Calculated properties

## BiTeSe3 (space group P21/m, #11), at 6 GPa
OFR2 results
cell volume per atom: 25.0 A^3/atom

## K2SF2Cl4 (space group I4/mmm, #139)
SevenNet-l3i5 (machine-learned potential) results
formation enthalpy: -1.35 eV atom⁻¹

## ordered CdSnS0.5Te1.5 (space group P4/mmm, #123)
PET-OMAD-S (machine-learned potential) results
remark: without LO-TO splitting
highest optical phonon frequency at Γ: 169 cm-1

## BaLaAlO4 (space group I4mm, #107)
ωB97X results
cell volume per atom: 13.8 A^3/atom

## C2HgN2Se2 (space group C2/m, #12)
rev-vdW-DF2 results
calculated minimum vertical band gap: 1.824 eV

## Mn2FeAl3 (space group P4/mmm, #123), +2% biaxial strain in the (001) plane
DFT (PBEsol) results
remark: doubtful
strain energy per atom: 6.421 meV/atom

## MgAl2GeN4 (space group I-42m, #121)
PET-MAD-S 1.6 (machine-learned potential) results
formation enthalpy: -1.19 eV atom⁻¹

## HfVCoSi2 (space group I-4m2, #119), on the lattice of HfZrCoSi2
DFT (LDA) results
calculated band-gap energy: 0.00 eV

## CrMn2Cu (space group Fm-3m, #225)
PET-OMat-S (machine-learned potential) results
cell volume per atom: 12.3 A^3/atom

## cubic perovskite KNbO3, -0.5% uniaxial strain along [001]
hybrid DFT (HSE06) results
cell volume per atom: 12.6 A^3/atom
observed: unstrained KNbO3 (P4mm): volume 12.98 Å³/atom (diffraction)

## K2PdHg2Cl8 (space group C2/m), +3% biaxial strain in the (100) plane
CHGNet 0.3.0+D3(BJ) (machine-learned potential) results
remark: doubtful: it relaxed to a cell whose proportions differ from the given one's by over 8%
cell volume per atom: 27.1 A^3/atom

## IrRuZnGa (space group F-43m, #216)
PBEsol+DMFT results
calculated band-gap energy: 0.00 eV

## Ta3Cr2 (space group I4/mmm, #139)
RPA@r2SCAN results
formation enthalpy: 0.00 eV atom⁻¹

## hexagonal La2O3, -1% uniaxial strain along [11-20]
DFT (PBEsol) results
strain energy per atom: 0.495 meV/atom
uniaxial stress (tension positive): -0.956 GPa

## Al2SeSCl2 (space group Pm, #6), +2.4% uniaxial strain along [010]
r2SCAN+D3(BJ) results
cell volume per atom: 24.7 A^3/atom

## cubic GeTe (space group Fm-3m), at 2 GPa
PET-OMat-S (machine-learned potential) results
cell volume per atom: 26.0 A^3/atom
observed: GeTe (Fm-3m) at ambient pressure: volume 27.16 Å³/atom (diffraction)

## Mg2SnCdSe4 (space group C2/m, #12), +1.5% biaxial strain in the (010) plane
B3LYP results
calculated band-gap energy: 1.18 eV

## K4CdAsP (space group R3m, #160)
SCAN results
calculated minimum vertical band gap: 1.121 eV

## CsVSb (space group P4/nmm, #129)
DFT (PBEsol) results
net spin moment: 0.00 Bohr magnetons per atom

## Rn (space group Fm-3m), started as fcc
HSE06+D3 results
Poisson's ratio νH in the Hill approximation: 0.269

## Sn3P4 (space group P-43m, #215), at 2 GPa
DFT (PBEsol) results
cell volume per atom: 23.2 A^3/atom

## Cd3Zn2Te5 (space group Cm), +0.8% biaxial strain in the (100) plane
DFT (r2SCAN) results
strain energy per atom: 0.773 meV/atom
half-trace of the in-plane stress tensor (compression negative): 0.560 GPa

## Co21Ga2B6 (space group Fm-3m, #225)
MACE-MPA-0 (machine-learned potential) results
cell volume per atom: 9.9 A^3/atom

## Ga3AlNAs3 (space group P3m1, #156)
hybrid DFT (HSE06) results
remark: doubtful: it includes the strain energy of another functional's geometry
formation enthalpy: -0.27 eV atom⁻¹

## Ta2MoTe3S3 (space group Cm, #8)
rev-vdW-DF2 results
cell volume per atom: 22.6 A^3/atom

## TcPt3O6 (space group Cmmm, #65), -3% biaxial strain in the (010) plane
PET-MAD-S 1.6 (machine-learned potential) results
remark: doubtful: it relaxed to a cell whose proportions differ from the given one's by over 8%
cell volume per atom: 11.0 A^3/atom

## BeMgO2 (space group I-42d, #122)
DFT (PBEsol) results
formation enthalpy: -2.69 eV atom⁻¹

## ordered Sr2Zn0.5Cd0.5Pb2OS6 (space group P-4, #81)
hybrid DFT (HSE06) results
formation enthalpy: -1.06 eV atom⁻¹

## ZrSn2PtSe8 (space group P2/m)
PET-OMat-S+D3(BJ) (machine-learned potential) results
cell volume per atom: 24.4 A^3/atom

## Co2PdFe4 (space group I4mm), -0.8% biaxial strain in the (110) plane
hybrid DFT (HSE06) results
net spin moment: 2.29 Bohr magnetons per atom

## Cr6FeCoB4 (space group Amm2), +0.8% biaxial strain in the (001) plane
DFT (PBEsol) results
near-Fermi-level density of states (DOS, window half-width ≈ 0.4 eV): 0.768 states/eV per atom
strain energy per atom: 2.112 meV/atom
half-trace of the in-plane stress tensor (compression negative): 4.887 GPa

## CrAl (space group Fd-3m, #227), +3% biaxial strain in the (110) plane
DFT (LDA) results
largest local magnetic moment (spin contribution): 0.000 μB
strain energy per atom: 13.64 meV/atom
half-trace of the in-plane stress tensor (compression negative): 4.781 GPa